First-principles data

Within r2SCAN, MoSe<sub>2</sub>:Nb ([Nb] = 10^20.46 cm⁻³, growth temperature 1100 °C, anion share 0.85) (remark: an upper limit) is found to have a log10 of the number of compensating elementary charges per cm³ of 12.
BN [Fmm2] was studied in r2SCAN+D4, where its E<sub>form</sub> equals -1.40 eV atom⁻¹. As measured, BN (phase not stated) has a formation enthalpy of -250.5 kJ/mol (298 K).
cubic SrF<sub>2</sub> was studied in r2SCAN meta-GGA, where its D<sub>calc</sub> equals 4.30 g/cm3 and its cohesive energy of the solid equals 5.42 eV atom⁻¹. Measurements on it find a density of 4.24 g/cm³ (fluorite) and a cohesive energy of 367.1 kcal/mol.
Within HSE06 hybrid DFT, Na<sub>2</sub>Ge<sub>4</sub>O<sub>9</sub> [C2] is found to have a calculated direct gap E<sub>g</sub>^dir of 4.73 eV.
Within r2SCAN meta-GGA, LiCaF<sub>3</sub> [R3c] is found to have an E<sub>form</sub> of -3.74 eV atom⁻¹.
Within optB86b-vdW, WSe<sub>2</sub> [P-62c] is found to have a V/N of 21.5 Å^3/atom. Measurements on WSe2 (P63/mmc) find a volume of 20.15 Å³/atom (diffraction).
Within PBEsol, Ge: germanium with 2 C and 1 N added, and 4 Ge removed, in charge state −1, structure c3e8f7 is found to have an energy relative to the initial configuration of 0.19 eV.
Within r2SCAN+rVV10, Li<sub>2</sub>BaI<sub>4</sub> [Pnma] is found to have a V/N of 33.8 Å^3/atom.
FeOCl-type ZrNBr was studied in r2SCAN+D4, where its V/N equals 21.8 Å^3/atom. When it is measured, the volume is 21.37 Å³/atom (diffraction).
Within r2SCAN meta-GGA, KLaSnO<sub>4</sub> [P-42<sub>1</sub>m] is found to have a V/N of 15.5 Å^3/atom.
Within r2SCAN meta-GGA, NaGe<sub>3</sub>P<sub>3</sub> [Pmc2<sub>1</sub>] is found to have a V/N of 22.8 Å^3/atom. Experimentally, it has a volume of 22.51 Å³/atom (93 K, diffraction).
The (010) surface of Tb2Ni2Cd [Cmmm] was studied in RPBE, where its RPBE ΔE<sub>ads</sub>(*H) equals -0.62 eV, its RPBE E<sub>ad</sub>(CH<sub>3</sub>) equals 0.51 eV and its RPBE ΔΔE_ads (H − CH<sub>3</sub>) equals -1.13 eV.
Within GGA-PBE, Co<sub>5</sub>Ir<sub>3</sub>P<sub>4</sub> [P-43m] is found to have a calculated energy band gap of 0.00 eV.
Within vdW-DF3-opt2, α-GeTe [R3m] is found to have a net magnetic moment μ of 0.00 μB/atom.
Within r2SCAN meta-GGA, CuGaCl<sub>4</sub> [C222<sub>1</sub>] is found to have a D<sub>calc</sub> of 2.99 g/cm3, an energy above the convex hull of competing phases of 10 meV/atom and a cohesive energy of the solid of 3.07 eV atom⁻¹.
YSnSbO<sub>6</sub> [P312] was studied in r2SCAN meta-GGA, where its net magnetic moment μ equals 0.00 μB/atom.